Task: estimate the r²SCAN and HSE06 result for LaCu₂O₄ in C2/c.
Answer: electronic dielectric constant 5.81, ionic contribution to the dielectric constant 7.64, n 2.41, linear birefringence 0.544, optical reflectivity at photon energies below E_g 0.171 and electronic polarisability 12.4 Å³ per formula unit

Task: estimate the HSE06 result for BiGa₂AlO₆ in C2/c.
Answer: electronic dielectric constant 3.65, n 1.91, linear birefringence 0.081, optical reflectivity at photon energies below E_g 0.098 and electronic polarisability 15.1 Å³ per formula unit

Q: What does HSE06 give for Ag₃MnF₇ in Cm?
A: The electronic dielectric constant is 4.86, the n is 2.20, the linear birefringence is 1.308, the optical reflectivity at photon energies below E_g is 0.141 and the electronic polarisability is 20.5 Å³ per formula unit.

Q: What does r²SCAN and r²SCAN+rVV10 give for Ba₄In₂Se₂S₅ in P4/mbm?
A: The electronic dielectric constant is 5.36, the ionic contribution to the dielectric constant is 7.36, the n is 2.31, the linear birefringence is 0.123, the optical reflectivity at photon energies below E_g is 0.157 and the electronic polarisability is 52.3 Å³ per formula unit.

Q: What does r²SCAN+U+rVV10 and HSE06 give for cesium tetrachloroferrate(III) in Pnma?
A: The electronic dielectric constant is 2.76, the n is 1.66, the linear birefringence is 0.004, the optical reflectivity at photon energies below E_g is 0.062, the electronic polarisability is 16.7 Å³ per formula unit and the maximum polar-mode LO frequency ω_LO is 415 cm⁻¹.

Task: estimate the r²SCAN result for Ba3SrO4 in Pm-3m (remark: has imaginary modes).
Answer: electronic dielectric constant 3.80, n 1.95, linear birefringence 0.000, optical reflectivity at photon energies below E_g 0.104, electronic polarisability 18.8 Å³ per formula unit and maximum polar-mode LO frequency ω_LO 423 cm⁻¹

Q: What does HSE06 give for wurtzite boron nitride?
A: The electronic dielectric constant is 4.41, the n is 2.10, the linear birefringence is 0.036, the optical reflectivity at photon energies below E_g is 0.126 and the electronic polarisability is 1.50 Å³ per formula unit.
In experiments on BN (F-43m), the electronic permittivity is 4.46. In experiments on BN (hexagonal layered (hBN), P63/mmc), the size of the birefringence is 0.9 (single crystal, at 250 nm, optically negative, imaging spectroscopic ellipsometry). In experiments on BN (phase not stated), the refractive index is 2.117 (at 589 nm, 4-coordinate polymorph).

Task: estimate the HSE06 result for SrCa3Se4 in Cmmm.
Answer: electronic dielectric constant 4.92, n 2.22, linear birefringence 0.003, optical reflectivity at photon energies below E_g 0.143 and electronic polarisability 29.1 Å³ per formula unit

Q: What does HSE06 give for BiSc(BO3)2 in R-3?
A: The electronic dielectric constant is 3.91, the n is 1.98, the linear birefringence is 0.104, the optical reflectivity at photon energies below E_g is 0.108 and the electronic polarisability is 13.4 Å³ per formula unit.

Task: estimate the HSE06 result for Ca2CrVO7 in Cm.
Answer: electronic dielectric constant 3.44, n 1.85, linear birefringence 0.082, optical reflectivity at photon energies below E_g 0.090 and electronic polarisability 17.2 Å³ per formula unit

Task: estimate the HSE06 result for Na₃SbO₃ in I4̄3m.
Answer: electronic dielectric constant 3.10, n 1.76, linear birefringence 0.000, optical reflectivity at photon energies below E_g 0.076 and electronic polarisability 10.4 Å³ per formula unit

Task: estimate the HSE06 result for Li₃Ta₇O₁₉ in P6₃/m.
Answer: electronic dielectric constant 4.58, n 2.14, linear birefringence 0.033, optical reflectivity at photon energies below E_g 0.132 and electronic polarisability 43.7 Å³ per formula unit